First-principles data

[DFT-HSE06] NaSrPb3B3N6 (space group No. 166) (remark: doubtful: the cell and its end members may not have kept one structure): alloy formation enthalpy from the Im-3m parent compounds NaSr4B3N6 and NaPb4B3N6 = -6.113 meV/atom
[PET-OMat-S (machine-learned potential)] Hf6Re2WPt3 (space group Cmmm): formation enthalpy = -0.70 eV/atom
[DFT-r2SCAN] CrMo3C2N2 (space group No. 156), neutral C monovacancy (VC) (next to 6 Mo), 32 atoms per supercell: mean outward NN displacement Δr around the defect = 0.035 Å, largest atomic shift in the host crystal = 0.057 Å
[DFT-r2SCAN] gold antimonide AuSb (space group No. 166), (11-20) facet, 6.1 Å thick: D(E) averaged from about 0.2 eV below to about 0.2 eV above EF = 0.568 states/eV per atom
[HSE03] AlSiP3 (space group No. 62), (001) facet, 9.1 Å thick: CBM depth below vacuum = 4.78 eV
[DFT-PBEsol] intermetallic Y3Rh4In7 (space group No. 2), neutral Rh monovacancy (VRh) (9-fold site), 28-atom host supercell, chemical potentials taken from the elemental phases: E_form = 0.87 eV
[DFT-HSE06] intermetallic BaPt2Zn2 (space group No. 139), (100) facet, 8.6 Å thick: theoretical energy gap = 0.00 eV
[PET-MAD-S 1.6 (machine-learned potential)] intermetallic Y4Al3Zn3 (space group No. 38): G_VRH = 41.17 GPa, aggregate Young's modulus Y (VRH) = 100.5 GPa, highest Γ-point phonon frequency of the simulation cell = 348.4 cm^-1, alloy formation enthalpy from the Cmcm parent compounds Y2Al3 and Y2Zn3 = -12.48 meV/atom, νH = 0.220, isotropic aggregate VP = 4.892 km s⁻¹
[DFT-r2SCAN] eta-AuSn4 (space group No. 68), (010) facet, 11.8 Å thick: theoretical energy gap = 0.00 eV
[DFT (LDA)] Hg2Zn2S3Te (space group P3m1), (11-20) surface, 10.1 Å film (remark: doubtful: it includes the strain energy of another functional's geometry): surface energy σ = 0.20 J/m^2
[OFR2] intermetallic RuCo2NiAl4 (space group No. 123): D(E) averaged from about 0.4 eV below to about 0.4 eV above EF = 0.454 states/eV per atom
[DFT (LDA)] Ge3SiC (space group Cm), B substituting for C (next to 3 Ge and 1 Si), 1 in 6 (remark: doubtful: it includes the strain energy of another functional's geometry): substitution energy = -1.13 eV
[DD-r²SCANH] Na6OTe2 (space group No. 164), neutral Te monovacancy (VTe), 27 atoms per supercell: theoretical largest Eg near the Fermi energy = 1.597 eV, theoretical E_LUMO − E_HOMO = 1.132 eV
[r²SCAN+SOC] AuCu5 (space group Cmmm), neutral Au vacancy, 36-atom cell, Au-rich (remark: doubtful: it includes the strain energy of another functional's geometry): E_form = 1.58 eV
[DFT (LDA)] intermetallic Nb6VAl (space group No. 200): D(E) averaged from about 0.4 eV below to about 0.4 eV above EF = 1.084 states/eV per atom
[vdW-DF3-opt1] SiGeC3 (space group No. 8) (remark: doubtful: it includes the strain energy of another functional's geometry): formation enthalpy = 0.40 eV/atom
[DFT-r2SCAN] Mg3La3Cu3As2P4 (space group No. 8): mean interatomic distance between phosphorus and its 4 nearest neighbouring atoms = 2.525 Å, mean interatomic distance between arsenic and its 4 nearest neighbouring atoms = 2.610 Å
[DFT-PBEsol] AgTeI (space group No. 12): electron band mass = 0.20 mₑ
[r²SCAN+rVV10] tetragonal Fe2B (space group I4/mcm), Al substituting for B, 1 in 8: substitution energy = 1.92 eV
[DFT-HSE06] La2OSe2 (space group No. 36), (110) facet, 12.0 Å thick (remark: doubtful: it includes the strain energy of another functional's geometry): surface energy σ = 0.87 J/m^2
[AM05] calcium silver copper silicide CaAgCuSi2 (space group No. 119), (100) facet, 4.1 Å thick: surface energy σ = 1.25 J/m^2
[DFT-r2SCAN] titanium aluminum nitride Ti6Al2N (space group No. 225), neutral Ti monovacancy (VTi), 36 atoms per supercell: D(E) averaged from about 0.4 eV below to about 0.4 eV above EF = 0.952 states/eV per atom
[DFT-r2SCAN] half-Heusler HfRuSb, neutral Sb-on-Ru antisite defect (SbRu), 24 atoms per supercell: mean outward NN displacement Δr around the defect = 0.254 Å, largest atomic shift in the host crystal = 0.308 Å
[BEEF-vdW] cobalt platinum germanide CoPtGe4 (space group No. 166), (11-20) facet, 4.1 Å thick (remark: doubtful: it includes the strain energy of another functional's geometry): surface energy σ = 0.84 J/m^2
[r²SCAN+SOC] Y8As4PSe3 (space group No. 166), neutral As monovacancy (VAs) (site 2 of 2), 32 atoms per supercell: D(E) averaged from about 0.4 eV below to about 0.4 eV above EF = 0.327 states/eV per atom
[DFT-HSE06] Sr2CuFeO3S (space group No. 129), (100) facet, 3.8 Å thick (remark: doubtful: a reported test of magnetic order or of stability may not show what is said of it): net magnetization = 0.62 μB per atom
[SCAN+rVV10] titanium rhodium arsenide TiRhAs (space group No. 216), (110) facet, 8.2 Å thick: CBM depth below vacuum = 4.11 eV
[DFT-r2SCAN] lithium iridium bismuth oxide LiIrBi2O6 (space group No. 146), neutral O monovacancy (VO) (next to 1 Ir), 30-atom host supercell, chemical potentials taken from the elemental phases: E_form = 2.93 eV
[MGGAC] tantalum vanadium cadmium bromide TaVCdBr6 (space group No. 8): net magnetization = 0.07 μB per atom
[HSE12s] zinc blende indium phosphide, (110) facet, 18.7 Å thick: CBM depth below vacuum = 3.93 eV [experiment: electron affinity = 4.4 eV ((110) face, derived from the photoelectric threshold)]
[TASK] cesium thallium potassium sulfide CsTlK2S2 (space group No. 31): electron band mass = 0.87 mₑ
[DFT-r2SCAN] PtAg2Hg2Cu3 (space group Pmmm) (remark: doubtful: the cell and its end members may not have kept one structure): alloy formation enthalpy from the Pmmm parent compounds PtHg4Cu3 and PtAg4Cu3 = -27.69 meV/atom